compound  symmetry  case  measured  theory  remark  result
rhombohedral Al<sub>4</sub>B<sub>3</sub>P<sub>3</sub>As<sub>4</sub>  R3m  neutral As vacancy (V<sub>As</sub>) (site 3 of 4), vs. pure elements, 56 atoms/cell  -  PBEsol  -  formation energy 2.14 eV
Ta2W3Mo4  P-3m1  (11-20) surface, 6.7 Å film  -  r²SCAN  -  mean distance to the nearest neighbour 2.679 Å; distance between the film's outermost nuclei 4.505 Å; shortest distance between two atoms 2.622 Å
tetragonal TaZr<sub>4</sub>C<sub>4</sub>  I4/m  -  -  vdW-DF3-opt2  doubtful: it includes the strain energy of another functional's geometry  formation energy -0.85 eV/atom
monoclinic PbIn<sub>2</sub>HgCl<sub>4</sub>  C2/m  -  -  r²SCAN  -  volume 30.1 Å³/atom
tetragonal Ir<sub>4</sub>Mn  I4/m  -  -  PBEsol  not the ground state  density of states within about 0.4 eV of the Fermi level 0.999 states/eV per atom; spin polarisation near the Fermi level 10.52 %; shear modulus (Hill average) 209.5 GPa; Young's modulus (Hill average) 512.4 GPa; elastic constant C11 556.2 GPa; elastic constant C12 164.1 GPa
tetragonal Ti<sub>4</sub>BaO<sub>6</sub>  P4/mmm  -  -  LDA  -  density of states within about 0.4 eV of the Fermi level 0.445 states/eV per atom
monoclinic ZnCu<sub>2</sub>GeS<sub>3</sub>Te  Cm  neutral Zn vacancy (V<sub>Zn</sub>), vs. pure elements, 32 atoms/cell  -  r2SCAN+SOC  doubtful: it includes the strain energy of another functional's geometry  formation energy 1.67 eV
BaZnGe3  I4mm  (100) surface, 7.1 Å film  -  PET-OMat-S (machine-learned potential)  -  surface energy 0.43 J/m2
hexagonal Fe<sub>2</sub>Lu  P6<sub>3</sub>/mmc  -  Fe2Lu (Fd-3m): ordered moment 1.69 μB (polycrystal, for Fe, 4.2 K, 57Fe spin-echo NMR)  HSE12s  -  density of states within about 0.4 eV of the Fermi level 0.756 states/eV per atom; spin polarisation near the Fermi level -65.95 %; largest spin moment on one atom 2.953 μB
(111) cubic Ga<sub>2</sub>Sc<sub>6</sub>N surface  Fm-3m  film thickness 5.0 Å  -  HSE06  -  calculated band gap 0.00 eV
alpha-AgGaO2  R-3m  Ge substituting for O, 1 in 14  -  r²SCAN  -  lattice constant a 2.998 Å; lattice constant c 19.67 Å; mean distance from the doped site to its 4 nearest neighbours 2.516 Å; change in volume per atom 6.048 %
monoclinic WZnO<sub>4</sub>  P2/c  substitutional Zr on the W site (Zr<sub>W</sub>), site fraction 1/8  -  DSH  -  calculated widest gap near the Fermi level 2.818 eV; calculated gap between filled and empty levels 2.005 eV; net spin moment of the cell 2 μB; largest spin moment on one atom 0.798 μB
rhombohedral AlPd<sub>2</sub>Sr  R-3m  substitutional Ca on the Sr site (Ca<sub>Sr</sub>), site fraction 1/8  -  r²SCAN  -  density of states within about 0.4 eV of the Fermi level 0.415 states/eV per atom
cubic CuNb<sub>3</sub>  Pm-3n  -  -  optPBE-vdW  -  density of states within about 0.4 eV of the Fermi level 1.157 states/eV per atom
AgH3NBr  P21/m  (010) surface, 5.9 Å film  -  HSE06  -  electron affinity 2.18 eV
triclinic Al<sub>5</sub>PSb<sub>2</sub>As<sub>2</sub>  P1  substitutional S on the Sb site (S<sub>Sb</sub>) (site 1 of 2), site fraction 1/6  -  rSCAN  -  calculated widest gap near the Fermi level 1.089 eV; calculated gap between filled and empty levels 0.000 eV
tetragonal HgTl<sub>2</sub>SiTe<sub>4</sub>  I-42m  neutral H at an interstitial site (H<sub>i</sub>), 32-atom supercell  -  r2SCAN+rVV10  -  calculated gap between filled and empty levels 0.000 eV
ZrSe3  P21/m  Si substituting for Se (site 2 of 3), 1 in 24  -  r2SCAN+rVV10  -  lattice constant a 5.319 Å; lattice constant b 3.756 Å; lattice constant c 9.567 Å; mean distance from the doped site to its nearest neighbour 2.334 Å; change in volume per atom -2.604 %
tetragonal AlPd<sub>9</sub>Ti<sub>2</sub>  P4/mmm  substitutional Ga on the Al site (Ga<sub>Al</sub>), site fraction 1/4  -  PET-OMAD-S (machine-learned potential)  -  substitution energy 0.56 eV
(110) cubic KF surface  Pm-3m  film thickness 11.2 Å  -  WC  -  surface energy 0.36 J/m2
orthorhombic Sc<sub>2</sub>S<sub>2</sub>Se  Immm  substitutional Y on the Sc site (Y<sub>Sc</sub>), site fraction 1/18  -  r²SCAN  -  substitution energy -0.39 eV
(010) monoclinic ordered GaP<sub>0.5</sub>As<sub>0.5</sub> surface  P2<sub>1</sub>/m  film thickness 17.6 Å  -  MS-B86bl  -  ionization energy 4.83 eV
orthorhombic GaK  Pnma  -  -  r²SCAN  -  formation energy -0.12 eV/atom
monoclinic W<sub>3</sub>TaS<sub>5</sub>Te<sub>3</sub>  Pm  neutral Ta antisite on the Te site (Ta<sub>Te</sub>) (site 2 of 3), vs. pure elements, 24 atoms/cell  -  BEEF-vdW  doubtful: it includes the strain energy of another functional's geometry  formation energy 2.67 eV